First-principles data

Calculations on Si9O16(OH)4 (space group C2, No. 5) with r2SCAN+rVV10 yield a density of 2.47 g/cm³, an energy above competing phases of 18 meV/atom and a cohesive energy of 6.00 eV/atom. Calculations on CsFeZnAs2 (space group P4/nmm) with r2SCAN yield a density of 5.35 g/cm³, an energy above competing phases of 14 meV/atom, a cohesive energy of 2.93 eV/atom and a states at Fermi level of 0.30 per eV per atom. With GW (G₀W₀@r2SCAN), we obtain for BaSeS (space group Cc, No. 9) (start: r²SCAN) a calculated band gap of 2.8 eV. With PBE, we obtain for LaRhIn5 (space group P4/mmm, No. 123) a density of 7.82 g/cm³, an energy above competing phases of -22 meV/atom, a cohesive energy of 3.54 eV/atom and a states at Fermi level of 0.37 per eV per atom. Calculations on V2Ni3Be (space group P6_3/mmc, No. 194) with r2SCAN yield a magnetic moment of 0.7 μB/atom. Calculations on LiAlSiO4 (space group I-4, No. 82) with HSE06 yield a calculated band gap of 7.2 eV. With PBE, we obtain for Cs2Cd3Se4 (space group Ibam, No. 72) a formation energy of -0.9 eV/atom. With r2SCAN+rVV10, we obtain for YBiS3 (space group Pnma, No. 62) a formation energy of -1.4 eV/atom. Calculations on MnSiO4 (space group C2/m, No. 12) with r2SCAN+U yield a magnetic moment of 0.0 μB/atom. With r2SCAN, we obtain for LiCuSbO4 (space group P2/c) a volume of 11 Å³/atom. With HSE06, we obtain for Ba2Ta4Se5S3 (space group Cm, No. 8) a calculated band gap of 0.9 eV. Calculations on CuCrVO7 (space group Cc, No. 9) with PBE yield a density of 2.88 g/cm³, an energy above competing phases of 55 meV/atom and a cohesive energy of 5.05 eV/atom. With PBE, we obtain for RbICl (space group P42/m) a density of 1.81 g/cm³, an energy above competing phases of 47 meV/atom and a cohesive energy of 2.45 eV/atom. With HSE06, we obtain for Mg3SiS4Br2 (space group P21) a calculated least direct gap of 4.60 eV. Calculations on AcAlO3 (space group Pm-3m) with r2SCAN yield a volume of 12 Å³/atom. Calculations on NpSe3 (space group P2_1/m, No. 11) with r2SCAN+rVV10 yield a volume of 27 Å³/atom. With r2SCAN+U, we obtain for Cr3MoO8 (space group P2, No. 3) a formation energy of -2.1 eV/atom. Calculations on LuAgTe2 (space group P-42_1m, No. 113) with r2SCAN+rVV10 yield a volume of 28 Å³/atom. With r2SCAN, we obtain for TaWC2 (space group R-3m, No. 166) a calculated band gap of 0.0 eV. Calculations on NiPd2Cu (space group R-3m) with r2SCAN yield a formation energy of 0.0 eV/atom. With r2SCAN+D4, we obtain for C2P8S8 (space group P-1, No. 2) a magnetic moment of 0.0 μB/atom. Calculations on CsTlHfF6 (space group P-3m1, No. 164) with r2SCAN yield a formation energy of -3.4 eV/atom. Calculations on Bi3SbF12 (space group Pm, No. 6) with HSE06 yield a calculated band gap of 6.1 eV. With r2SCAN+D4, we obtain for ThTe2I2 (space group C2/m) a formation energy of -1.2 eV/atom. Calculations on BaPbBi2 (space group P4/mmm, No. 123) with r2SCAN+rVV10 yield a formation energy of -0.6 eV/atom. With HSE06, we obtain for HfONH (space group P-42_1m, No. 113) a calculated band gap of 4.7 eV. With PBE, we obtain for rock-salt PbTe a volume of 35 Å³/atom. Experiment gives it a volume of 33.36 Å³/atom (120 K, diffraction). With r2SCAN+U, we obtain for RbVF3 (space group Pm-3m, No. 221) a density of 4.37 g/cm³. With PBE, we obtain for antiperovskite Sc3SnC a density of 4.74 g/cm³, an energy above competing phases of -199 meV/atom, a cohesive energy of 5.47 eV/atom and a states at Fermi level of 0.53 per eV per atom. Calculations on alpha-GeTe (space group R3m, No. 160) with r2SCAN+D4 yield a density of 5.94 g/cm³. When it is measured, the density is 6.29 g/cm³ (rhombohedral, low-temperature, x-ray density). With the RPA on formation and cohesion (on PBEsol's orbitals), we obtain for covellite CuS (space group P6_3/mmc, No. 194) a formation energy by the RPA of -0.24 eV per atom and a cohesive energy by the RPA of 3.20 eV per atom. When CuS (P63/mmc) is measured, the formation enthalpy is -53.1 kJ/mol (covellite, 298.15 K) and the cohesive energy is 668 kJ/mol (heats of formation). Calculations on Gd15YO20Se4 (space group P3m1, No. 156) with r2SCAN (remark: the magnetic order is undecided) yield a magnetic moment of 0.2 μB/atom.